DFT results

crystal, space group, system, method, remark, result, measured
TaAsP(001), "P2/m, no. 10", 4.0 Å film, PBE, -, mean distance to the nearest neighbour 2.351 Å; distance between the film's outermost nuclei 2.448 Å; shortest distance between two atoms 2.060 Å, -
MnP-type NiGe(010), -, 5.1 Å film, WC, doubtful: it includes the strain energy of another functional's geometry, surface energy 1.79 J/m², -
Pd2Ni3, C2/m, -, EAM (force field), without LO-TO splitting, highest zone-center phonon frequency 258 cm⁻¹, -
LaY2(11-20), "P-6m2, no. 187", 5.4 Å film, PBEsol, -, surface energy 1.03 J/m², -
AlIn3Ga2As6, "P1, no. 1", -, PET-OMat-S+D3(BJ) (machine-learned potential), -, bulk modulus 61 GPa, -
NiAs-type RhBi, P63/mmc, "(10-10) surface, 14.5 Å film", PBE, -, work function 4.25 eV, -
Bi5SbTe9, -, "neutral Te monovacancy (site 7 of 9) in a sheet, 30-atom cell", HSE06@PBE, -, calculated widest gap near the Fermi level 1.057 eV; calculated gap between filled and empty levels 1.057 eV, -
SiO2, "P1, no. 1", "Ga at the Si position (site 4 of 4), 1 in 8", PBEsol, doubtful, net spin moment of the cell 0.050 μB; largest spin moment on one atom 0.135 μB, -
Fe2Co2PtNi, P4/mmm, "(110) surface, 6.1 Å film", PBE, -, density of states within about 0.2 eV of the Fermi level 0.919 states/eV per atom; largest spin moment on one atom 2.980 μB, -
GaAl3As2SbP, "Pm, no. 6", -, PBE, -, calculated widest gap near the Fermi level 0.631 eV; calculated gap between filled and empty levels 0.631 eV, -
NaLiSi4N6, "Cm, no. 8", -, PBEsol, -, formation energy -1.22 eV per atom, -
TaNbO5, "P2_1/m, no. 11", "neutral O monovacancy (site 3 of 4), 28-atom cell", HSE06@PBE, -, calculated widest gap near the Fermi level 2.480 eV; calculated gap between filled and empty levels 1.071 eV, -
TiNbCN, "P4/mmm, no. 123", -, PBE, doubtful: it includes the strain energy of another functional's geometry, formation energy -1.23 eV per atom, -
Ge3N4, "I-43d, no. 220", "Hf at the Ge position, 1 in 12", PBEsol, -, calculated widest gap near the Fermi level 1.675 eV; calculated gap between filled and empty levels 1.675 eV, -
WMoSe3Te, "P3m1, no. 156", "neutral W monovacancy, 24-atom cell", HSEsol, "doubtful: the moment doesn't fit the electron count, so bands are partly filled on this k-mesh", calculated gap between filled and empty levels 0.000 eV; net spin moment of the cell 1.5 μB; largest spin moment on one atom 0.210 μB, -
ZB InP, -, -, GFN1-xTB (tight binding), -, volume 26.7 Å³ per atom, volume = 25.03 Å³/atom (diffraction)
CsPbI2Cl, "P4/mmm, no. 123", -, PBE, -, hole mass (harmonic mean over directions) 0.172 m_e; highest zone-centre vibration of the computed cell 97.01 cm⁻¹; shear modulus (Hill average) 7.81 GPa; Young's modulus (Hill average) 20.25 GPa; Poisson's ratio (Hill average) 0.297; longitudinal speed of sound in a polycrystal 2.494 km/s, -
1T-TiSe2, P-3m1, "sheet, 3 layers", PBE+D3(BJ), -, mean distance to the nearest neighbour 2.542 Å; height between the outermost atoms 14.97 Å; mean spacing of the layers 5.920 Å, -
Ga3PAsSb, "Imm2, no. 44", -, PBEsol, doubtful: the gap is so narrow that the bands may be inverted, hole mass (harmonic mean over directions) 0.064 m_e, -
ZrSnS2Se2, Pm, "sheet, 2 layers", rev-vdW-DF2, -, density of states within about 0.2 eV of the Fermi level 0.178 states/eV per atom, -
InAl2N3, "P3m1, no. 156", "neutral N monovacancy (site 1 of 6), 36-atom cell", vdW-DF-C09, doubtful, net spin moment of the cell 0.107 μB; largest spin moment on one atom 0.020 μB, -
CsGaRe2O6, "P4/mmm, no. 123", -, PBEsol, doubtful, density of states within about 0.4 eV of the Fermi level 0.509 states/eV per atom; spin polarisation near the Fermi level -5.64 %; largest spin moment on one atom 0.110 μB, -
tetragonal BaNi2As2(101), "I4/mmm, no. 139", 11.6 Å film, PBEsol, -, calculated band gap 0.00 eV, "bulk BaNi2As2 (I4/mmm): band gap = 0 eV (metallic, no gap)"
In4Al4S3Se5, "Pm, no. 6", -, LDA, -, volume 25.1 Å³ per atom, -
NaLiNb2O6, "R3, no. 146", -, HSE06@PBE, -, calculated band gap 5.13 eV, -
Ga3PAs2, P3m1, "(11-20) surface, 3.9 Å film", SevenNet-l3i5 (machine-learned potential), -, surface energy 0.49 J/m², -
TaSSe, P63mc, "neutral S vacancy, 24-atom cell, from the pure elements", PBE+D3(BJ), -, formation energy 3.27 eV, -
TiCrI6, "R3, no. 146", "2D sheet, 3 layers", r2SCAN+rVV10, -, largest spin moment on one atom 3.152 μB, -
WMoSe4, "Pmma, no. 51", "2D sheet, 3 layers", PBE+D3(BJ), -, hole mass (harmonic mean over directions) 0.943 m_e, -
Sr3BPO3, "P6_3/mmc, no. 194", "S at the P position, 12.5% S", r2SCAN, doubtful, net spin moment of the cell 0.238 μB; largest spin moment on one atom 0.003 μB, -
HfTiO4, "I4_1/a, no. 88", -, r2SCAN, doubtful: it includes the strain energy of another functional's geometry, energy of mixing from HfO2 and TiO2 in the P42/nmc structure -62.11 meV/atom, -
Cr5Te3S5, "Cm, no. 8", -, PBEsol, -, density of states within about 0.4 eV of the Fermi level 0.414 states/eV per atom; spin polarisation near the Fermi level 48.64 %; largest spin moment on one atom 2.860 μB, -